Computed values

When Sc3B5N8 in C2 (on the lattice of Al3B5N8) is calculated with BLYP, the calculated E_gap is 2.63 eV.
We ran hybrid DFT (HSE06) on WMoS4 in No. 187 (+2% equibiaxial strain in (0001), other strain components zero) and found that its calculated E_gap is 1.12 eV. As measured, unstrained WMoS4 (alloy, P63/mmc) has a band gap of 1.4 eV (photoluminescence at ambient conditions).
We ran PBE0@PBE on gallium phosphide (GaP) (at p = 3 GPa) and found that its calculated E_gap is 2.84 eV. In the lab, GaP (F-43m) at ambient pressure shows a band gap of 2.24 eV (300 K).
When Ca2BiTaO6 in P21/c (at 16 GPa) is calculated with DFT (PBEsol), the calculated E_gap is 0.00 eV.
When yttrium dialuminide (YAl2) in No. 227 (in the LuAl2 lattice) is calculated with DFT (PBEsol), the calculated E_gap is 0.00 eV. In experiments on unstrained YAl2 (Fd-3m), the band gap is 0 eV (a metal, no gap).
When Si6Ge3CSn2 in No. 8 (biaxially strained by -2.25% in the (001) plane) is calculated with DFT (PBEsol), the calculated E_gap is 0.00 eV.
When GeSSe in No. 1 is calculated with optB88-vdW, the calculated E_gap is 1.82 eV.
We ran DFT (r2SCAN) on Ti2Ru4PtAl3 in No. 160 (under uniaxial strain of -3% in the [0001] direction) and found that its calculated E_gap is 0.00 eV.
When sodium borohydride (NaBH4) in No. 63 is calculated with PBE+D3(BJ) (remark: doubtful: the cell isn't fully relaxed), the calculated E_gap is 6.57 eV.
We ran HSE06@PBE on ZrGe3Si2N8 in C2 (+3% biaxial strain in the (001) plane) and found that its calculated E_gap is 2.91 eV.
When RuCoSi2 in No. 4 (biaxially strained by -4.5% in the (001) plane) is calculated with vdW-DF-cx, the calculated E_gap is 0.00 eV.
We ran GLLB-SC on NaInS2 in R-3m and found that its calculated E_gap is 3.44 eV. In the lab, it shows a band gap of 2.3 eV.
We ran DFT (PBEsol) on MgZn2O3 in No. 186 (at p = 12 GPa) and found that its calculated E_gap is 1.45 eV. Measurements on MgZn2O3 (alloy, P63mc) find a band gap of 3.99 eV (film, optical transmission).
We ran rSCAN on Ba2LaIrO6 in No. 148 (biaxially strained by +1.2% in the (0001) plane) and found that its calculated E_gap is 0.00 eV.
We ran GFN1-xTB (tight binding) on W5S6Se4 in No. 8 (biaxially strained by -0.8% in the (001) plane) and found that its calculated E_gap is 1.51 eV.
When SnSi5Ge6 in No. 25 (under uniaxial strain of -1.5% in the [100] direction) is calculated with GFN1-xTB (tight binding), the calculated E_gap is 0.18 eV.
We ran GW (G0W0@PBE) on SnSiC2 in P63mc and found that its calculated E_gap is 1.70 eV.
When TaNbCo6 in No. 123 (uniaxially strained by +4.5% along [001], zero transverse strain) is calculated with DFT (PBE), the calculated E_gap is 0.00 eV.
We ran GLLB-SC on YGaAl4N6 in No. 8 (+4.5% equibiaxial strain in (100), other strain components zero) and found that its calculated E_gap is 3.83 eV.
When gallium(II) sulfide (GaS) in No. 194 (initially NiAs-type) is calculated with DFT (PBE), the calculated E_gap is 0.00 eV. In experiments on GaS (β), the band gap is 2.5 eV (indirect).
When hexagonal sodium antimonide (biaxially strained by +2.4% in the (11-20) plane) is calculated with HSE06@PBE, the calculated E_gap is 0.87 eV. Measurements on unstrained Na3Sb (α, P63/mmc) find a band gap of 1.1 eV.
We ran HSE06@PBE on indium niobate (InNbO4) in No. 65 (in the BiNbO4 lattice) and found that its calculated E_gap is 3.48 eV.
We ran DFT (r2SCAN) on InSn in No. 67 (at p = 0.5 GPa) and found that its calculated E_gap is 0.00 eV. Measurements on InSn (phase not stated) at ambient pressure find a band gap of 0 eV (a metal, no gap).
We ran DFT (LDA) on Na3CuO3 in No. 136 (biaxially strained by -1.5% in the (110) plane) and found that its calculated E_gap is 1.13 eV.